With LDA, we obtain for As₂FePdSr (space group #22) (uniaxial [001] strain of +2.4%) a calculated bandgap of 0.00 eV.
With WC, we obtain for BiCu₂InSe₄ (space group #121) a calculated bandgap of 0.57 eV.
With PBE0, we obtain for AgCl₃Mg (space group #11) a calculated bandgap of 5.11 eV.
With LDA (VWN), we obtain for CoNiP₄W₂ (space group #164) (at 3 gigapascals) a calculated bandgap of 0.00 eV.
With HSEsol, we obtain for Cu₂IrMo₄Rh (space group #123) a calculated bandgap of 0.00 eV.
Calculations on La₂MgMoO₆ (space group #148) with MS-B86bl yield a calculated bandgap of 0.00 eV.
With AM05, we obtain for Co3NiIn12 (space group Amm2) (at 6 GPa) a calculated bandgap of 0.00 eV.
With PBEsol+DMFT, we obtain for MoO₈Ti₂Zr (space group #89) a calculated bandgap of 0.81 eV.
Calculations on CdMgO₆Zn₄ (space group #143) (+1.5% isotropic strain within the (0001) plane) with HSE06 yield a calculated bandgap of 2.56 eV.
With HSE06, we obtain for Ta3ZrW2C3 (space group P3m1) a calculated bandgap of 0.00 eV.
Calculations on AgAuPd₈ (space group #10) with HSE03 yield a calculated bandgap of 0.00 eV.
Calculations on BaGe₃Te₄ (space group #6) with HSE06 yield a calculated bandgap of 0.84 eV.
With HSE06, we obtain for AlIrLa (space group #189) a calculated bandgap of 0.00 eV.
Calculations on Cu₂GeSeTe₃Zn (space group #8) (Cm ordering, 50% unlike pairs) with PBEsol yield a calculated bandgap of 0.00 eV.
Calculations on C₂SiV (space group #160) with PBEsol+DMFT yield a calculated bandgap of 0.00 eV.
With optPBE-vdW, we obtain for Te₂V (space group #160) (at 1.5 gigapascals) a calculated bandgap of 0.00 eV.
Calculations on Hf4Pd2AgAu5 (space group I4mm) (I4mm order with 10% unlike pairs) with HSE06 yield a calculated bandgap of 0.00 eV.
With rev-vdW-DF2, we obtain for HfMo₂Se₈ (space group #164) a calculated bandgap of 0.18 eV.
Calculations on ordered K₀.₅Li₀.₅Sn₂Cl₅ (space group #97) with HSE06@PBE yield a calculated bandgap of 3.75 eV.
With HSE06, we obtain for SiTe₂ (space group #205) (uniaxial [111] strain of +0.8%) a calculated bandgap of 0.00 eV.
Calculations on Al₂InN₆Sc₃ (space group #38) (uniaxial [010] strain of -2.4%) with HSE06 yield a calculated bandgap of 1.69 eV.
With PBEsol, we obtain for IrMnZr (space group #74) a calculated bandgap of 0.00 eV.
Calculations on LaYO3 (space group Imma) (+2% biaxial strain in the (100) plane) with HLE16 (remark: doubtful) yield a calculated bandgap of 1.69 eV.
Calculations on ordered Mg₀.₅Zn₀.₅S (space group #115) (+0.75% isotropic strain within the (001) plane) with LDA yield a calculated bandgap of 2.53 eV.
Calculations on trirutile-type MgO₆Ta₂ (uniaxial [110] strain of -3%) with vdW-DF3-opt1 yield a calculated bandgap of 3.04 eV. Experiment gives unstrained MgO6Ta2 (P42/mnm) a band gap of 4.28 eV (absorption edge in optical transmission).
Calculations on Mg5Pd4Ni (space group P4/mmm) with HSE06 yield a calculated bandgap of 0.00 eV.
With DD-r2SCANH, we obtain for ordered NaNbSe₁.₅Te₀.₅ (space group #156) a calculated bandgap of 0.99 eV.
Calculations on Ag₄ScSn (space group #216) with PBEsol yield a calculated bandgap of 0.00 eV.
Calculations on Ir₂MgTa (space group #123) with vdW-DF yield a calculated bandgap of 0.00 eV.
With WC, we obtain for CoHf₄Ru₃ (space group #47) a calculated bandgap of 0.00 eV.
Calculations on CrRu2Rh6 (space group C2/m) (+2.4% biaxial strain in the (001) plane, other dimensions held) with HSEsol yield a calculated bandgap of 0.00 eV.
Calculations on Ni₂W (space group #139) (using the NbNi₂ cell parameters) with PBEsol+DMFT yield a calculated bandgap of 0.00 eV.